At the MN12-SX level, CsRbAgSb [Ama2] (+1.5% biaxial strain in the (001) plane) shows a calculated smallest valence-to-conduction band gap at the same k-point of 1.264 eV. According to PBEsol, Ru2CuAl3 [P3m1] (on the lattice of Ag2CuAl3) (remark: doubtful) has a ρλ figure of merit for c-axis transport of 61.02 10⁻¹⁶ Ω m². At the PBEsol level, SiGe8C [R3m] shows a lowest optical-branch frequency at the BZ center (negative for an imaginary mode) of 48.29 cm-1. At the PBEsol0 level, ilmenite-type ZnSnO3 [R-3] shows a calculated VBM–CBM gap of 4.2 eV. Measurements on it find a band gap of 3.7 eV (powder, optical absorption).